Simulation summary

Se2Sn [No. 166], at p = 3 GPa; vdW-DF3-opt1; lowest optical phonon frequency at Γ (imaginary shown as negative) 105.0 cm-1
CMo2P [No. 194]; MACE-MPA-0 (machine-learned potential); average volume per atom 12.1 Å³/atom
La2GaNiB2N2 [P-4m2]; SevenNet-0 (machine-learned potential); stiffness matrix element C44 59.02 GPa; νH 0.345; isotropic aggregate VP 5.766 km/s; S-wave velocity of the polycrystalline material 2.806 km/s; Debye temperature derived from elastic moduli 395.4 K
Ag2CdHfS2Te2 [No. 42]; PET-OMat-S (machine-learned potential); VRH shear modulus G 11.07 GPa; Hill-averaged Young's modulus 30.58 GPa; νH 0.381; isotropic aggregate VP 3.137 km/s; S-wave velocity of the polycrystalline material 1.376 km/s; Debye temperature derived from elastic moduli 150.0 K
Li2YLuS4 [I-4m2]; DFT-PBEsol; static dielectric constant 19.9
pyrite-type MgO2; GAM; lowest optical phonon frequency at Γ (imaginary shown as negative) 225.9 cm-1
Cd2S2SeZn [No. 36]; DFT-r2SCAN; average volume per atom 24.4 Å³/atom
InLu2O6Sn3 [No. 12], -3% equibiaxial strain in (010); DFT-PBEsol; theoretical electronic band gap 0.00 eV
FeMn2Pb [No. 123]; DFT-HSE06 (remark: doubtful); stiffness matrix element C44 27.29 GPa; νH 0.277; isotropic aggregate VP 3.750 km/s; S-wave velocity of the polycrystalline material 2.083 km/s; Debye temperature derived from elastic moduli 261.9 K
SrLu2Se4 [Fd-3m]; r²SCAN+D3(BJ); average electronic part of the relative permittivity 5.114; n_avg (long-wavelength limit, mean over directions) 2.261; birefringence (ne − no) 0.000
BiSb3SeTe5 [No. 8]; SevenNet-0+D3(BJ) (machine-learned potential); VRH shear modulus G 11.66 GPa; Hill-averaged Young's modulus 31.92 GPa; max. Γ phonon freq. (computed cell) 168.4 cm-1; enthalpy of mixing ΔH_mix from the C2/m end members Sb4SeTe5 and Bi4SeTe5 2.024 meV per atom; νH 0.369
S2SeSiY4 [No. 10]; PET-OMat-S (machine-learned potential); lowest optical phonon frequency at Γ (imaginary shown as negative) 95.78 cm-1
moncheite (PtTe2), under uniaxial strain of +0.5% in the [11-20] direction; r²SCAN+SOC; average volume per atom 26.3 Å³/atom; vs experimental value: unstrained PtTe2 (P-3m1): volume = 24.43 Å³/atom (diffraction)
ordered GeS0.5Te0.5 [No. 160], at p = 2 GPa; r²SCAN0; theoretical electronic band gap 1.26 eV
ordered NaCd0.5Zn1.5Al0.5Ga0.5Te4 [No. 1]; DFT-PBEsol; formation enthalpy -0.45 eV per atom
Al2AsInP2 [No. 119]; DFT-PBEsol (remark: without LO-TO splitting); highest Γ-point phonon frequency 418 cm-1
Al7As3P2Sb2 [No. 160], -3% equibiaxial strain in (10-10); DFT-HSE06; average volume per atom 23.0 Å³/atom
Au5Ni [No. 123]; DFT-PBEsol; lowest optical phonon frequency at Γ (imaginary shown as negative) 46.55 cm-1
ordered SrRhGe0.5Si0.5 [No. 99]; DFT-r2SCAN; product of resistivity and electron mean free path along the c direction 18.25 10⁻¹⁶ Ω m²
Al3CuLa3Si2 [No. 189]; PET-OMat-S (machine-learned potential); formation enthalpy -0.56 eV per atom
ordered Zr2Ge0.5Si0.5 [No. 97]; PET-OMat-S (machine-learned potential); average volume per atom 19.8 Å³/atom
ordered In0.75Al0.25As0.75Sb0.25 [No. 25], at p = 2 GPa; DFT (LDA); average volume per atom 26.7 Å³/atom
HgSSe2Zn2 [No. 44]; mBJ; average electron effective mass 0.18 m_0
Cs3Li2Cl5 [Imm2]; DFT-r2SCAN; density 3.327 g/cm3; average nearest-neighbour interatomic distance 2.829 Å; unit cell dimension a 4.180 Å; b 23.99 Å; cell length c 5.872 Å; average distance from the Cl site to its first coordination shell 3.306 Å
CuHfPdSn2 [No. 119]; DFT-r2SCAN; theoretical electronic band gap 0.00 eV
wurtzite BeSe; r²SCAN+D3(BJ); lowest optical phonon frequency at Γ (imaginary shown as negative) 100.8 cm-1; mean κ_lat (T = 300 K) 90.26 W/(m K); phonon thermal conductivity perpendicular to the c-axis at 300 K 91.58 W/(m K); lattice thermal conductivity κL along c at 300 K 87.62 W/(m K); lattice thermal conductivity (κxx + κyy + κzz)/3 at 300 K with one isotope per element 216.4 W/(m K)
Cl6Na2PbSr [No. 146], +3.38% shear deformation between [11-20] and [1-100]; DD-RSH-CAM+SOC; theoretical direct gap Eg,dir 6.351 eV
TiVMoIr [F-43m]; DFT-PBEsol; electronic density of states near the Fermi level (within about 0.2 eV) 0.389 states/eV per atom; average vF 3.208 10⁵ m/s; VRH shear modulus G 121.8 GPa; Hill-averaged Young's modulus 314.9 GPa; stiffness matrix element C11 472.8 GPa; stiffness matrix element C12 142.7 GPa
O3Ti5Zr [No. 157]; DFT-r2SCAN (remark: without LO-TO splitting); highest Γ-point phonon frequency 503 cm-1
ordered CoPSe0.5S0.5 [No. 4]; PET-OMat-S (machine-learned potential); VRH shear modulus G 106.8 GPa; Hill-averaged Young's modulus 255.6 GPa; max. Γ phonon freq. (computed cell) 433.2 cm-1; enthalpy of mixing ΔH_mix from the P213 end members CoPSe and CoPS 14.27 meV per atom; νH 0.197; isotropic aggregate VP 6.991 km/s
RuTa3 [No. 225], in the Ta3Nb lattice; DFT-HSE06; theoretical electronic band gap 0.00 eV
GaAl4PSb4 [R3m], +1% biaxial strain in the (0001) plane; MACE-MPA-0 (machine-learned potential); strain energy per atom 1.944 meV per atom; average of the two in-plane principal stresses (tension taken as positive) 1.107 GPa